crystal & symmetry & theory & cell volume per atom [Å3/atom] & lab value \\
\hline
cubic cadmium(II) fluoride & - & r²SCAN0 & 12.8 & volume 13.03 Å³/atom (diffraction) \\
scheelite-type sodium periodate & I4$_{1}$/a & revPBE+D3 & 14.5 & volume 14.18 Å³/atom (diffraction) \\
cubic intermetallic ErPdBi & F$\bar{4}$3m & OFR2 & 23.8 & - \\
perovskite barium tin oxide & - & optB88-vdW & 14.4 & volume 13.87 Å³/atom (diffraction) \\
corundum-type Mg4Ta2O9 & P-3c1 & LDA & 10.4 & volume 10.82 Å³/atom (diffraction) \\
Ru2VSi & Fm-3m & OFR2 & 12.7 & - \\
cubic calcium aluminum tungsten oxide (Ca$_{4}$Al$_{6}$WO$_{16}$) & I$\bar{4}$3m & optB86b-vdW & 15.3 & volume 14.85 Å³/atom (diffraction) \\
Ba2YCu4O8 & Cmmm & r²SCAN+rVV10 & 13.2 & volume 13.49 Å³/atom (295 K, diffraction) \\
Heusler Co$_{2}$VGa & - & PBEsol & 11.5 & volume 12.08 Å³/atom (diffraction) \\